First-principles data

Compound & Symmetry & Method & Average volume per atom [Å³/atom] & measured \\
\hline
Ba$_2$Ga$_4$Rh$_5$ & Fmmm, no. 69 & r2SCAN meta-GGA & 19.8 & - \\
Lu3Tl5 & Cmcm & r2SCAN meta-GGA & 25.5 & - \\
BaBi$_2$Ga & C2/c, no. 15 & r²SCAN+rVV10 & 32.6 & - \\
C19H16N2O4 & P1 & r²SCAN+rVV10 & 9.0 & volume = 9.48 Å³/atom (298 K, diffraction) \\
CCo$_2$GaLa$_2$ & Immm, no. 71 & r2SCAN meta-GGA & 18.9 & - \\
Cl$_{10}$H$_{30}$N$_{10}$ReRu$_2$ & C2/m, no. 12 & r²SCAN+rVV10 & 10.9 & - \\
TlPuSn2Cl8 & P-1 & r²SCAN+rVV10 & 30.4 & - \\
Ba$_2$O$_6$PaZn & Fm$\bar{3}$m, no. 225 & r2SCAN meta-GGA & 15.0 & - \\
YNpGe2O8 & I-4m2 & r2SCAN meta-GGA & 13.0 & - \\
FeMnSnTi & F$\bar{4}$3m, no. 216 & r2SCAN meta-GGA & 15.6 & - \\
AuPtRh$_2$Sc$_4$ & R$\bar{3}$m, no. 166 & r2SCAN meta-GGA & 17.6 & - \\
Cl$_5$InPbRb$_2$ & Cmc2$_1$, no. 36 & r²SCAN+rVV10 & 31.7 & - \\
AsSSm & Pnma, no. 62 & r2SCAN meta-GGA & 21.9 & volume = 21.47 Å³/atom (diffraction) \\
PSYZn & R$\bar{3}$m, no. 166 & r²SCAN+rVV10 & 21.8 & - \\
Ir$_2$Mg$_3$PdY$_3$ & P$\bar{6}$2m, no. 189 & r2SCAN meta-GGA & 20.8 & - \\
Zr2Ag3Al2 & Cmmm & r2SCAN meta-GGA & 18.4 & - \\